LDA+U run on Gd3ZrO in P-4m2, -1.5% uniaxial strain along [001] finished: D(E) averaged from about 0.4 eV below to about 0.4 eV above E_F = 0.927 states/eV per atom, max. atomic spin moment m_s = 6.983 μ_B
rVV10 run on Sc4PAsBi2 in P2/m finished: D(E) averaged from about 0.2 eV below to about 0.2 eV above E_F = 0.358 states/eV per atom
vdW-DF3-opt2 run on NbB3 in R-3m, on the lattice of MoB3 finished: D(E) averaged from about 0.2 eV below to about 0.2 eV above E_F = 0.410 states/eV per atom
HSE12s+SOC run on calcium lanthanum palladium arsenide (CaLaPd2As2) in P-3m1 finished: D(E) averaged from about 0.2 eV below to about 0.2 eV above E_F = 0.214 states/eV per atom
GGA-PBEsol run on magnesium silver boride (Mg2Ag6B) in Fm-3m, on the lattice of Mg2Pt6B finished: electron-phonon coupling parameter = 0.376, electron mean free path at room temperature = 11.05 nm
BEEF-vdW run on CaLiYIn intermetallic in F-43m finished: formation enthalpy = -0.3 eV/atom
r²SCAN+D3(BJ) run on LiAgCu intermetallic in P3m1 finished: D(E) averaged from about 0.2 eV below to about 0.2 eV above E_F = 0.269 states/eV per atom, mean Fermi speed = 10.89 10⁵ m/s, Drude plasma energy ħω_p averaged over directions = 7.872 eV, bare in-plane plasma frequency ω_p,ab = 8.759 eV, c-axis Drude plasma frequency = 5.699 eV, direction-averaged ρλ = 8.899 10⁻¹⁶ Ω m²
HSE run on barium indium antimonide (BaIn3Sb) in I4mm finished: cell volume per atom = 32 Å³ per atom
TM run on Si2SeO3 in C2 finished: m_e* = 0.41 m0
r²SCAN+D3(BJ) run on ZnSiN2 in R3m, at 10 GPa finished: (V − V_0)/V_0 = -4.474 %
GGA-PBEsol run on ZnIn4N4S in R3m, -2% biaxial strain in the (0001) plane (remark: without LO-TO splitting) finished: highest-frequency Γ mode without LO–TO splitting = 608 cm-1
r²SCAN run on potassium gold oxide (KAuO2) in C2/m finished: cell volume per atom = 17 Å³ per atom; vs observed: KAuO2 (Pmmm): volume = 15.75 Å³/atom (diffraction)
LDA run on Cd3HgSTe3 in P3m1, -1% uniaxial strain along [11-20] finished: cell volume per atom = 31 Å³ per atom
GGA-PBEsol run on B19 MoRh, +1.2% uniaxial strain along [010] (remark: without LO-TO splitting) finished: highest-frequency Γ mode without LO–TO splitting = 223 cm-1
vdW-DF-cx run on CuO in P42/mmc, +4.5% biaxial strain in the (100) plane, other dimensions held finished: D(E) averaged from about 0.2 eV below to about 0.2 eV above E_F = 0.573 states/eV per atom, mean Fermi speed = 2.843 10⁵ m/s, strain energy = 50.98 meV atom⁻¹, average in-plane stress (σ_xx + σ_yy)/2 (tensile > 0) = 15.10 GPa
r²SCAN+rVV10 run on Ga3AlN2As2 in P3m1 (remark: doubtful: it includes the strain energy of another functional's geometry) finished: formation enthalpy = -0.3 eV/atom
GGA-PBEsol run on magnesium zinc mercury oxide (MgZnHg2O4) in P-1 finished: longitudinal sound speed in the polycrystalline material = 4.021 km/s, polycrystalline transverse sound velocity = 1.978 km/s, Debye temperature (elastic) = 280.7 K
MN15 run on SrZnCdF6 in P312 finished: cell volume per atom = 15 Å³ per atom
HSE run on In2C3N6 in C2/m, +1.5% uniaxial strain along [100] finished: calculated band gap = 2.3 eV
r²SCAN+SOC run on Ti3Pt4 intermetallic in I4/mmm, +1.6% uniaxial strain along [100] finished: calculated band gap = 0.0 eV
r²SCAN+rVV10 run on ScIrCo4 intermetallic in F-43m finished: formation enthalpy = -0.3 eV/atom
PET-MAD-S 1.6 (machine-learned potential) run on Pb3Zn2S4Te in R3m (remark: without LO-TO splitting) finished: highest-frequency Γ mode without LO–TO splitting = 300 cm-1
GGA-PBEsol run on PbMg3SeTe3 in Pmm2 (remark: without LO-TO splitting) finished: highest-frequency Γ mode without LO–TO splitting = 266 cm-1
GGA-PBEsol run on PtAg3 intermetallic in P4/mmm finished: Debye temperature (elastic) = 239.6 K
r²SCAN+rVV10 run on 2H-SiC in P63mc, +1.5% biaxial strain in the (11-20) plane finished: cell volume per atom = 11 Å³ per atom; vs observed: unstrained SiC (P63mc): volume = 10.34 Å³/atom (diffraction)
N12 run on indium gallium arsenide (InGa2As3) in P63mc finished: formation enthalpy = -0.2 eV/atom
rigid-ion Morse (force field) run on strontium aluminum oxide (SrAl2O4) in P21/m finished: isotropic shear modulus μ (Hill approximation) = 61.12 GPa, E_Hill = 161.8 GPa, highest Γ-point phonon frequency of the simulation cell = 819.4 cm-1, Voigt-Reuss-Hill Poisson ratio ν_VRH = 0.323, longitudinal sound speed in the polycrystalline material = 7.293 km/s, polycrystalline transverse sound velocity = 3.726 km/s
TM run on ScZrRhCu intermetallic in F-43m, at 6 GPa finished: cell volume per atom = 16 Å³ per atom
r²SCAN run on Cs4ZnP2 in R-3m, -1.6% biaxial strain in the (0001) plane finished: a-axis lattice constant = 6.076 angstrom, c-axis lattice parameter = 27.65 angstrom, crystal density = 3.713 g/cm³, average distance from each atom to its closest neighbor = 3.005 angstrom, shortest bond length from Cs to its first coordination sphere = 3.557 angstrom, longest center-to-vertex distance in the Cs coordination polyhedron = 3.729 angstrom
r²SCAN+rVV10 run on BiAsSeTe2 in R-3m finished: calculated minimum direct band gap = 0.404 eV
GGA-PBEsol run on cadmium zinc indium oxide (CdZn2In2O6) in R3m, +1.5% biaxial strain in the (11-20) plane finished: calculated band gap = 0.3 eV
r²SCAN run on BeInAlTeSe3 in P1, at 1.5 GPa finished: static relative permittivity = 9